DFT results

## Nb3Sb3Te4 in I-42m
r2SCAN+rVV10 results
net spin moment: 0.0 Bohr magnetons per atom

## orthorhombic PtSi in Pnma, (011) surface
r2SCAN+rVV10 results
specific surface energy: 1.5 J/m²

## Ta4C3N in Pm-3m
r2SCAN results
computed electronic band gap: 0.0 eV

## AgCuZnGeTe4 in I-4
r2SCANh results
ΔH_f: -0.2 eV per atom

## CoCu3Si8P12 in P1
r2SCAN results
ρ_calc: 3.29 g/cm³
decomposition energy ΔE_d (compound minus competing phases): 34 meV per atom
cohesive energy per atom: 4.19 eV per atom

## Sr4Mg4HgCo3(PO4)8 in P1
r2SCAN+U results
ρ_calc: 4.19 g/cm³
decomposition energy ΔE_d (compound minus competing phases): 24 meV per atom

## C15b GdMgNi4(111) surface
r2SCAN results
specific surface energy: 1.8 J/m²

## TlAg15Ga16Se24S8 in P1, gap: HSE06, wavelength: 589, thickness: 500
r2SCAN with independent particles and HSE06's gap, where absorption reaches 1 per μm results
remark: by direct transitions alone, 0.29 eV above the indirect gap
photon energy at α = 1 × 10⁴ cm⁻¹: 1.66 eV

## Hf3Al in P63/mmc
r2SCAN results
ρ_calc: 11.52 g/cm³
decomposition energy ΔE_d (compound minus competing phases): 18 meV per atom
cohesive energy per atom: 5.91 eV per atom
DOS at the Fermi level: 0.53 per eV per atom

## CrO(PO4) in P4/n
r2SCAN+rVV10 results
exfoliation energy (E_exf): 24.8 meV/Å^2
exfoliation energy excluding the vdW contribution: 6.36 meV/Å^2

## SrAl2Ge2 in P-3m1
r2SCAN+rVV10 results
shear modulus: 45 GPa
modulus of elasticity: 109 GPa

## Ta2VC2 in R-3m, pair: Ta V
a learned potential, in random cells that it relaxed and DFT didn't results
E_ord (MLIP energies, cells relaxed with the MLIP and not DFT): -13 meV per atom

## Cd4SiSe6 in Cc
QSGW results
QSGW direct band gap: 2.53 eV
measured: band gap 1.95 eV (monoclinic)

## Ti15OsS32(001) surface in Cm
r2SCAN results
specific surface energy: 0.4 J/m²

## Sc3Te2Se2 in C2/m
RPA on RPBE's orbitals, for r2SCAN's lowest face results
surface formation energy calculated within the random-phase approximation (RPA): 0.45 J/m²

## ordered AgInTe0.875SeS0.125 in C2
HSEsol results
ρ_calc: 5.92 g/cm³
decomposition energy ΔE_d (compound minus competing phases): 14 meV per atom

## VSe2I2(100) surface in C2/m
r2SCAN+D4 results
specific surface energy: 0.2 J/m²

## Fe6AlGe(10-10) surface in R-3m
r2SCAN results
specific surface energy: 2.1 J/m²

## LiAsSe2 in Cc
r2SCAN results
average volume per atom: 23 A^3/atom
measured: volume 21.74 Å³/atom (100 K, diffraction)

## quadruple perovskite LaCu3Cr4O12
r2SCAN results
ρ_calc: 6.23 g/cm³
decomposition energy ΔE_d (compound minus competing phases): -5 meV per atom
cohesive energy per atom: 5.21 eV per atom

## MgFeIr in P4/nmm
r2SCAN results
K_0: 96 GPa

## Rb4CdP2(0001) surface in R-3m
r2SCAN+rVV10 results
semi-local DFT electron affinity (EA): 1.43 eV
ionization potential (semilocal DFT): 2.36 eV

## Sc4GaTe in P4/nmm
r2SCAN+rVV10 results
average volume per atom: 22 A^3/atom

## smithsonite (ZnCO3) in R-3c
evGW0 from r2SCAN results
minimum direct band gap (evGW0): 8.36 eV

## BaCu3Si2 in Cmcm
revTPSS results
average volume per atom: 17 A^3/atom

## Ga2SiS in I-42d
r2SCAN+rVV10 results
average volume per atom: 21 A^3/atom

## Sr7ScRh8Te8O48 in C2
r2SCAN results
ΔH_f: -1.6 eV per atom

## ordered MgSn0.5Ge0.5N2 in Pmn2_1, Zn interstitial defect (Zn_{i})
the study of a defect (r2SCAN, against HSE06's band edges) results
mid-gap defect formation energy in the most favourable chemical-potential limit: 2.68 eV
formation energy of the interstitial with the Fermi level at midgap, referenced to the pure element: 2.62 eV

## Sc3MoN4 in P2/c, F interstitial defect (F_{i})
r2SCAN results
single-atom fluorine binding energy in the host: -0.39 eV
relaxation volume of one F interstitial: 12.5 Å³
Δμ_tot of the cell upon incorporation of a single F atom: 1 μ_B

## CdAl4As4Se in R3m, element: Al
r2SCAN results
avg. screening shift (Al 2p3/2): 0.68 eV

## Ba3Ho2O6 in I4/mmm
PBEsol results
f → unoccupied band transition energy within Hubbard-I: 5.8 eV

## Zn2OS in I-42d, neutral missing Zn atom (v_{Zn}), Zn-rich
r2SCAN results
defect formation enthalpy ΔH_f: 4.0 eV